Simulation summary

compound; space group; system; theory; result; experiment
RuAl (ruthenium aluminide); P213; -; LDA; cell volume per atom 13 Å^3/atom; RuAl (Pm-3m): volume = 13.39 Å³/atom (diffraction)
WSeS (tungsten sulfoselenide); Cm; +2% (001) biaxial strain; vdW-DF-C09; calculated lowest direct bandgap 0.768 eV; WSeS (alloy, P63/mmc): optical gap = 1.77 eV (1 layer, micro-photoluminescence peak)
Tl6ClBr5; C2/m; -; r²SCAN; ΔH_f -1.1 eV/atom; -
SrMgF4 (strontium magnesium fluoride); Cmc21; -; GGA-PBE; ε_s 12; -